We ran DFT-PBEsol on CaIn2O4 (Fd-3m) (remark: without LO-TO splitting) and found that its highest-frequency Γ mode without LO–TO splitting is 580 cm^-1.
When HgZn4SeTe4 (Cm) (+0.75% biaxial strain in the (001) plane) is calculated with PET-OMAD-S (machine-learned potential) (remark: without LO-TO splitting), the highest-frequency Γ mode without LO–TO splitting is 205 cm^-1.
When Sr4In6O12Te (I-43m) is calculated with LC-ωPBE (remark: without LO-TO splitting), the highest-frequency Γ mode without LO–TO splitting is 721 cm^-1.
When Cd2Au3Si (R-3m) is calculated with DFT-HSE06 (remark: without LO-TO splitting), the highest-frequency Γ mode without LO–TO splitting is 314 cm^-1.
When HfSi2 (P6222) (on the lattice of VSi2) is calculated with DFT-r2SCAN (remark: without LO-TO splitting), the highest-frequency Γ mode without LO–TO splitting is 490 cm^-1.
When CaCo2SiSb (I4mm) (-1.2% biaxial strain parallel to (001)) is calculated with MACE-MPA-0 (machine-learned potential) (remark: without LO-TO splitting), the highest-frequency Γ mode without LO–TO splitting is 338 cm^-1.
When In5NSb4 (I-4) is calculated with DFT-PBEsol (remark: without LO-TO splitting), the highest-frequency Γ mode without LO–TO splitting is 457 cm^-1.
When Ca2La2CuAgP4 (Cm) is calculated with DFT-PBEsol (remark: without LO-TO splitting), the highest-frequency Γ mode without LO–TO splitting is 296 cm^-1.
When Cu2CdGeSe3Te (Cm) is calculated with PET-OMat-S (machine-learned potential) (remark: without LO-TO splitting), the highest-frequency Γ mode without LO–TO splitting is 240 cm^-1.
We ran DFT-r2SCAN on ordered AlAs0.8Sb0.2 (R3m) (remark: without LO-TO splitting) and found that its highest-frequency Γ mode without LO–TO splitting is 387 cm^-1.
When potassium aluminium molybdate (P-3m1) is calculated with DFT-PBEsol (remark: without LO-TO splitting), the highest-frequency Γ mode without LO–TO splitting is 997 cm^-1. As measured, it has a highest zone-centre phonon of 1003 cm⁻¹ (powder, 295 K, Raman spectroscopy).
We ran PET-OMAD-S (machine-learned potential) on HfSnO4 (P21/m) (remark: without LO-TO splitting) and found that its highest-frequency Γ mode without LO–TO splitting is 681 cm^-1.